Simulation summary

## orthorhombic Ag1 Sc1 Se3 Sn1 in Cmcm
r²SCAN shifted to the HSE06 gap results
long-wavelength refractive index: 3.30
ε$_{∞}$: 10.9
n at 589 nm: 4.56
Δn(λ → ∞): 0.146
refractive-index anisotropy at 589 nm: 0.744
optical absorption edge at 1 μm⁻¹ (direct transitions only): 1.82 eV

## CsNpBr6 in R-3m
r²SCAN+rVV10 shifted to the HSE06 gap results
long-wavelength refractive index: 2.03
ε$_{∞}$: 4.12
n at 589 nm: 2.35
Δn(λ → ∞): 0.017
refractive-index anisotropy at 589 nm: 0.087
optical absorption edge at 1 μm⁻¹ (direct transitions only): 2.03 eV

## Cs2RaI4 in C2/m
r²SCAN+rVV10 shifted to the HSE06 gap results
long-wavelength refractive index: 1.82
ε$_{∞}$: 3.30
n at 589 nm: 1.86
Δn(λ → ∞): 0.024
refractive-index anisotropy at 589 nm: 0.025
Abbe number: 25

## tetragonal Ba4 Cu2 Nd2 O9 in P-4n2
r²SCAN shifted to the HSE06 gap results
long-wavelength refractive index: 2.05
ε$_{∞}$: 4.19
n at 589 nm: 2.12
Δn(λ → ∞): 0.238
refractive-index anisotropy at 589 nm: 0.349
Abbe number: 16

## Tl2Hg3Te4 in C2/c
r²SCAN+rVV10 shifted to the HSE06 gap results
long-wavelength refractive index: 3.53
ε$_{∞}$: 12.4
n at 589 nm: 4.62
Δn(λ → ∞): 0.354
refractive-index anisotropy at 589 nm: 1.080
optical absorption edge at 1 μm⁻¹ (direct transitions only): 1.61 eV

## orthorhombic Ag5 Br2 P1 Se4 in Amm2
r²SCAN+rVV10 shifted to the HSE06 gap results
long-wavelength refractive index: 2.61
ε$_{∞}$: 6.80
n at 589 nm: 2.94
Δn(λ → ∞): 0.045
refractive-index anisotropy at 589 nm: 0.205
optical absorption edge at 1 μm⁻¹ (direct transitions only): 2.16 eV

## PbSO3 in Pnma
r²SCAN shifted to the HSE06 gap results
long-wavelength refractive index: 2.03
ε$_{∞}$: 4.12
n at 589 nm: 2.08
Δn(λ → ∞): 0.016
refractive-index anisotropy at 589 nm: 0.023
Abbe number: 29
measured: PbSO3 (P21/m): refractive index = 2.052 (at 589 nm, immersion liquids)

## monoclinic C$_{6}$H$_{18}$N$_{2}$O$_{10}$Te$_{2}$V$_{2}$ in P2$_{1}$/c
r²SCAN+U+rVV10 shifted to the HSE06 gap results
long-wavelength refractive index: 1.87
ε$_{∞}$: 3.51
n at 589 nm: 1.92
Δn(λ → ∞): 0.090
refractive-index anisotropy at 589 nm: 0.108
Abbe number: 25

## triclinic Ag1 P1 Rb2 S4 in P-1
r²SCAN+rVV10 shifted to the HSE06 gap results
long-wavelength refractive index: 2.05
ε$_{∞}$: 4.21
n at 589 nm: 2.13
Δn(λ → ∞): 0.075
refractive-index anisotropy at 589 nm: 0.091
Abbe number: 19

## triclinic C$_{16}$H$_{11}$OCl in P1
r²SCAN+rVV10 shifted to the HSE06 gap results
long-wavelength refractive index: 1.95
ε$_{∞}$: 3.79
n at 589 nm: 2.09
Δn(λ → ∞): 0.723
refractive-index anisotropy at 589 nm: 0.966
optical absorption edge at 1 μm⁻¹ (direct transitions only): 3.02 eV

## trigonal Na2 O6 Sn1 Te1 in P-31c
r²SCAN shifted to the HSE06 gap results
long-wavelength refractive index: 1.75
ε$_{∞}$: 3.07
n at 589 nm: 1.78
Δn(λ → ∞): 0.049
refractive-index anisotropy at 589 nm: 0.053
Abbe number: 40

## orthorhombic Al2 O10 Rb2 Si3 in Fdd2
r²SCAN shifted to the HSE06 gap results
long-wavelength refractive index: 1.52
ε$_{∞}$: 2.30
n at 589 nm: 1.53
Δn(λ → ∞): 0.004
refractive-index anisotropy at 589 nm: 0.004
Abbe number: 78

## rhombohedral Co1 H1 O2 in R-3m
r²SCAN+U shifted to the HSE06 gap results
long-wavelength refractive index: 2.20
ε$_{∞}$: 4.84
n at 589 nm: 2.28
Δn(λ → ∞): 0.043
refractive-index anisotropy at 589 nm: 0.049
Abbe number: 21

## monoclinic In2 Pu1 Se4 Y1 in P2/m
r²SCAN+rVV10 shifted to the HSE06 gap results
long-wavelength refractive index: 2.91
ε$_{∞}$: 8.47
n at 589 nm: 3.21
Δn(λ → ∞): 0.045
refractive-index anisotropy at 589 nm: 0.428
optical absorption edge at 1 μm⁻¹ (direct transitions only): 1.72 eV

## rhombohedral In2 Mg1 S4 in R-3m
r²SCAN+rVV10 shifted to the HSE06 gap results
long-wavelength refractive index: 2.33
ε$_{∞}$: 5.41
n at 589 nm: 2.49
Δn(λ → ∞): 0.166
refractive-index anisotropy at 589 nm: 0.182
optical absorption edge at 1 μm⁻¹ (direct transitions only): 2.42 eV

## rhombohedral Li3 Nd1 Se3 in R-3
r²SCAN shifted to the HSE06 gap results
long-wavelength refractive index: 2.25
ε$_{∞}$: 5.07
n at 589 nm: 2.39
Δn(λ → ∞): 0.034
refractive-index anisotropy at 589 nm: 0.046
Abbe number: 12

## monoclinic Cr4 Ga3 N3 Sc2 in C2/c
r²SCAN shifted to the HSE06 gap results
long-wavelength refractive index: 5.03
ε$_{∞}$: 25.3
n at 589 nm: 3.69
Δn(λ → ∞): 0.255
refractive-index anisotropy at 589 nm: 1.061
optical absorption edge at 1 μm⁻¹ (direct transitions only): 1.09 eV

## beta-FeSO$_{4}$
r²SCAN+U shifted to the HSE06 gap results
long-wavelength refractive index: 1.70
ε$_{∞}$: 2.89
n at 589 nm: 1.72
Δn(λ → ∞): 0.013
refractive-index anisotropy at 589 nm: 0.013
Abbe number: 56

## monoclinic C$_{2}$H$_{10}$Cl$_{2}$N$_{2}$ in P2$_{1}$/c
r²SCAN+rVV10 shifted to the HSE06 gap results
long-wavelength refractive index: 1.65
ε$_{∞}$: 2.71
n at 589 nm: 1.66
Δn(λ → ∞): 0.024
refractive-index anisotropy at 589 nm: 0.026
Abbe number: 56

## monoclinic La1 Li2 Se4 Y1 in P2/m
r²SCAN shifted to the HSE06 gap results
long-wavelength refractive index: 2.46
ε$_{∞}$: 6.06
n at 589 nm: 2.65
Δn(λ → ∞): 0.101
refractive-index anisotropy at 589 nm: 0.131
optical absorption edge at 1 μm⁻¹ (direct transitions only): 3.20 eV

## inverse trirutile Mn$_{2}$TeO$_{6}$ in P4$_{2}$/mnm
r²SCAN+U shifted to the HSE06 gap results
long-wavelength refractive index: 2.38
ε$_{∞}$: 5.67
n at 589 nm: 2.73
Δn(λ → ∞): 0.131
refractive-index anisotropy at 589 nm: 0.035
optical absorption edge at 1 μm⁻¹ (direct transitions only): 2.52 eV

## monoclinic C1 Na1 O3 Tl1 in C2/m
r²SCAN shifted to the HSE06 gap results
long-wavelength refractive index: 1.92
ε$_{∞}$: 3.69
n at 589 nm: 1.99
Δn(λ → ∞): 0.314
refractive-index anisotropy at 589 nm: 0.380
Abbe number: 17

## tetragonal ordered NaLiSe$_{0.5}$S$_{0.5}$ in P4mm
r²SCAN shifted to the HSE06 gap results
long-wavelength refractive index: 2.00
ε$_{∞}$: 3.98
n at 589 nm: 2.07
Δn(λ → ∞): 0.017
refractive-index anisotropy at 589 nm: 0.019
Abbe number: 18

## orthorhombic K2 Mo1 O8 P1 Sm1 in Ibca
r²SCAN shifted to the HSE06 gap results
long-wavelength refractive index: 1.72
ε$_{∞}$: 2.95
n at 589 nm: 1.74
Δn(λ → ∞): 0.035
refractive-index anisotropy at 589 nm: 0.037
Abbe number: 42